DFT results

With PBEsol, we obtain for K2CuBr4 (P4/mmm) (remark: doubtful) a volume of 32.7 Å³/atom. Calculations on B2AsSb (R3m) (-0.75% uniaxial strain along [0001]) with MACE-MPA-0 (machine-learned potential) yield a volume of 16.1 Å³/atom. With PET-OMat-S+D3(BJ) (machine-learned potential), we obtain for T2-MgAl2C2 a volume of 11.2 Å³/atom. When it is measured, the volume is 11.49 Å³/atom (298 K, diffraction). With PBEsol, we obtain for ScAlN2 (P3m1) a volume of 12.3 Å³/atom. Calculations on InGaBAs3 (Imm2) with PET-OMat-S (machine-learned potential) yield a volume of 21.9 Å³/atom. With PBEsol, we obtain for cubic rubidium selenide (+1.5% biaxial strain in the (001) plane) a volume of 42.5 Å³/atom. Experimentally, unstrained Rb2Se (Fm-3m) has a volume of 42.97 Å³/atom (diffraction). With r2SCAN, we obtain for PtSnO2 (R-3m) a volume of 14.7 Å³/atom. Calculations on zinc(II) oxide (ZnO) (-0.75% biaxial strain in the (0001) plane) with rigid-ion Morse (force field) yield a volume of 11.6 Å³/atom. Experimentally, unstrained ZnO (P63mc) has a volume of 11.80 Å³/atom (diffraction). With PBE, we obtain for aluminium sulphide (Al2S3) (Cc) a volume of 22.5 Å³/atom. Calculations on AgMo (P4/nmm) with LDA yield a volume of 15.7 Å³/atom. Calculations on ruthenium diselenide (RuSe2) (Pa-3) (at 6 GPa) with PBEsol yield a volume of 16.7 Å³/atom. Experimentally, RuSe2 (Pa-3) at ambient pressure has a volume of 17.42 Å³/atom (diffraction). Calculations on zircon-type lutetium orthovanadate (I41/amd) with PET-OMAD-S (machine-learned potential) yield a volume of 12.9 Å³/atom. In the lab, it shows a volume of 12.80 Å³/atom (298 K, diffraction). Calculations on kotulskite (palladium monotelluride) (-2.4% uniaxial strain along [0001]) with PET-OMat-S (machine-learned potential) yield a volume of 21.8 Å³/atom. In experiments on unstrained PdTe (P63/mmc), the volume is 21.17 Å³/atom (diffraction). With PBEsol, we obtain for Nb3Sb (Pm-3n) a volume of 17.9 Å³/atom. As measured, Nb3Sb (Pm-3n) has a volume of 18.19 Å³/atom (diffraction). Calculations on rock-salt ScN (Fm-3m) with PBE yield a volume of 11.5 Å³/atom. Measurements on it find a volume of 11.46 Å³/atom (diffraction). Calculations on gallium(III) arsenide (GaAs) with LDA yield a volume of 22.3 Å³/atom. When GaAs (F-43m) is measured, the volume is 22.59 Å³/atom (diffraction). Calculations on wurtzite boron arsenide with rSCAN yield a volume of 13.7 Å³/atom. When BAs (F-43m) is measured, the volume is 13.63 Å³/atom (diffraction). With PET-OMat-S (machine-learned potential), we obtain for IrCuAl2 (P4/mmm) a volume of 13.6 Å³/atom. With rVV10, we obtain for RuPtAgGa (F-43m) a volume of 15.8 Å³/atom. Calculations on LiMgAs (F-43m) with PBEsol yield a volume of 19.4 Å³/atom. Calculations on rocksalt yttrium monosulfide (Fm-3m) (+0.8% biaxial strain in the (001) plane) with r2SCAN yield a volume of 21.4 Å³/atom. Experimentally, unstrained YS (Fm-3m) has a volume of 20.65 Å³/atom (diffraction). With LDA, we obtain for rock-salt SrO (Fm-3m) (+1.5% biaxial strain in the (001) plane) a volume of 16.8 Å³/atom. As measured, unstrained SrO (Fm-3m) has a volume of 17.19 Å³/atom (298 K, diffraction). With vdW-DF-cx, we obtain for wurtzite magnesium sulphide (P63mc) a volume of 22.7 Å³/atom. Measurements on MgS (Fm-3m) find a volume of 17.61 Å³/atom (diffraction). Calculations on Mg2Si (Fm-3m) with PBEsol yield a volume of 21.1 Å³/atom. In experiments on it, the volume is 21.34 Å³/atom (diffraction).